## Na₂La₂Mn₂AlO₁₀ (I4/mmm, No. 139)
r2SCAN results
formation energy: -2.66 eV per atom

## boron nitride (F4̄3m, No. 216)
r²SCAN+D4 results
formation energy: -1.37 eV per atom
lab value: formation enthalpy -1.383 eV/atom (powder, 298.15 K, fluorine bomb calorimetry)

## Ir₆Pt₂B₈I (C2/m, No. 12)
r2SCAN results
formation energy: -0.19 eV per atom

## RhCu₃H (Imma, No. 74)
r2SCAN results
formation energy: -0.01 eV per atom

## NaAgSc2O4 (P2/m)
r²SCAN+rVV10 results
formation energy: -2.80 eV per atom

## tin(IV) oxide (Pnma, No. 62)
r2SCAN results
formation energy: -1.77 eV per atom
lab value: SnO2 (tetragonal, P42/mnm): formation enthalpy -580.7 kJ/mol, or -2.006 eV/atom (298 K)

## Cs₂Cu₃Se₄ (Fmmm, No. 69)
r2SCAN results
formation energy: -0.59 eV per atom

## Y3ScO6 (R-3)
r2SCAN results
formation energy: -3.87 eV per atom

## LiHoTe2 (I41/amd)
r2SCAN results
formation energy: -1.50 eV per atom

## Tl₃Mo₄O₁₂ (R3̄, No. 148)
r²SCAN+U results
formation energy: -1.76 eV per atom

## VSbO₅ (P4₁2₁2, No. 92)
r2SCAN results
formation energy: -1.99 eV per atom

## Sr₂BiAlO₆ (R3̄, No. 148)
HSE06 results
formation energy: -2.27 eV per atom

## silicon(IV) selenide (P3̄m1, No. 164)
r²SCAN+rVV10 results
formation energy: -0.40 eV per atom
lab value: SiSe2 (Ibam): formation enthalpy -180 kJ/mol (298 K, thermochemical tables)

## cobalt arsenide sulfide (P2₁3, No. 198)
r2SCAN results
formation energy: -0.47 eV per atom

## Cu₃Nb₄O₁₂ (Im3̄, No. 204)
r2SCAN results
formation energy: -2.27 eV per atom

## Sc2GeSe (R-3m)
r2SCAN results
formation energy: -1.42 eV per atom